Computed values

Q: What does HSEsol give for Hg2SSe (Cm) (remark: doubtful: it includes the strain energy of another functional's geometry)?
A: The relative energy E_rel (reference: Cm ordering) is 0.996 meV atom⁻¹.

Q: What does AM05 give for CsPbI3 (I4/mcm) (+3.6% uniaxial strain along [100])?
A: The volume is 49 Å^3/atom.
As measured, unstrained CsPbI3 (Pnma) has a volume of 47.46 Å³/atom (295 K, diffraction).

Q: What does r²SCAN give for Mg3SiGe2N6 (P31c)?
A: The reciprocal of the direction-averaged inverse hole effective mass is 1.041 m0.

Task: estimate the PET-OMat-S (machine-learned potential) result for Ga2AlAs3 (Imm2) (+1.5% biaxial strain in the (001) plane).
Answer: lowest zone-centre optic mode frequency (negative when imaginary) 77.46 cm⁻¹

Q: What does GGA-PBE give for ZrTa2WC4 (Cmmm) (+3% biaxial strain in the (010) plane)?
A: The density of states N(E) averaged over approximately E_F ± 0.2 eV is 0.337 states/eV per atom, the elastic strain energy is 44.44 meV atom⁻¹ and the ⟨σ_∥⟩ (tension positive) is 19.62 GPa.

Task: estimate the MEAM (force field) result for fcc Pt (+2.4% biaxial strain in the (111) plane).
Answer: volume 15 Å^3/atom
Measurements on unstrained Pt (Fm-3m) find a volume of 15.08 Å³/atom (diffraction).

Q: What does GGA-PBE give for Ga2Al2As3Bi (Pm) (+3% biaxial strain in the (001) plane)?
A: The largest Ga–ligand distance in the first coordination shell is 2.737 angstrom and the lattice strain Δd/d_0 of the (001) planes is -1.381 %.

Task: estimate the GGA-PBEsol result for Ti3SiSe8 (C2/m).
Answer: E_form -0.8 eV/atom

Task: estimate the PBEsol+SOC result for ZrN (P6_3/mmc) (+0.5% uniaxial strain along [0001]).
Answer: density of states N(E) averaged over approximately E_F ± 0.2 eV 0.387 states/eV per atom and average Fermi velocity 4.570 10⁵ m/s

Q: What does r²SCAN give for ordered Ge0.5Si0.5O2 (Cc) (-1% biaxial strain in the (100) plane)?
A: The largest O–ligand distance in the first coordination shell is 1.744 angstrom.

Task: estimate the MACE-MPA-0 (machine-learned potential) result for CrNbC2 (P-6m2).
Answer: volume 10 Å^3/atom

Q: What does r²SCAN give for KLaSiS4 (P21/m) (-1% uniaxial strain along [100]) (remark: doubtful)?
A: The reciprocal of the direction-averaged inverse hole effective mass is 0.720 m0.

Q: What does HSE give for CuC5N3H4S (P2_1) (at 6 GPa)?
A: The calculated bandgap is 2.3 eV.

Q: What does GGA-PBEsol give for RuCoNi2Si8 (Cm) (+2% uniaxial strain along [100])?
A: The cell length a is 13.01 angstrom, the unit-cell parameter b is 3.786 angstrom, the lattice parameter c is 6.607 angstrom, the density is 5.204 g/cm3, the nearest-neighbor distance averaged over all atoms is 2.322 angstrom and the shortest bond length from Co to its first coordination sphere is 2.296 angstrom.

Q: What does r²SCAN give for CoAgAl2 (P4/mmm) (-2% biaxial strain in the (001) plane)?
A: The density of states N(E) averaged over approximately E_F ± 0.2 eV is 0.256 states/eV per atom, the average Fermi velocity is 7.798 10⁵ m/s, the DOS spin polarization near E_F is 26.51 % and the maximum spin magnetic moment on a single atom is 0.616 μB.

Task: estimate the MACE-MPA-0 (machine-learned potential) result for CuIn2SnO6 (P-6m2).
Answer: lowest zone-centre optic mode frequency (negative when imaginary) -32.35 cm⁻¹

Task: estimate the revPBE result for SnGeO4 (Pnc2).
Answer: calculated E_g^dir 1.552 eV

Q: What does MACE-MPA-0 (machine-learned potential) give for ordered WGe0.8Si1.2 (Cm)?
A: The volume is 14 Å^3/atom.

Q: What does GGA-PBEsol give for ordered AlAs0.5Sb0.5 (R3m) (+0.8% biaxial strain in the (10-10) plane)?
A: The volume is 26 Å^3/atom.

Q: What does GGA-PBE give for H4MgO2Cl2 (C2/m)?
A: The calculated bandgap is 5.3 eV.

Task: estimate the GGA-PBE result for ZrWN2 (P-3m1).
Answer: density 11.32 g/cm3, nearest-neighbor distance averaged over all atoms 2.224 angstrom, cell length a 2.945 angstrom, lattice parameter c 5.920 angstrom and mean distance d_avg of the 6 nearest atoms from the W site 2.193 angstrom

Q: What does RPBE give for MgY (P-6m2)?
A: The volume is 30 Å^3/atom.
As measured, MgY (Pm-3m) has a volume of 27.65 Å³/atom (diffraction).

Task: estimate the GGA-PBEsol result for ordered Ge0.75Si0.25 (P-4m2).
Answer: volume 22 Å^3/atom

Q: What does r²SCAN give for Be3CdS3Se (R3m)?
A: The electron effective mass m* is 0.41 m0.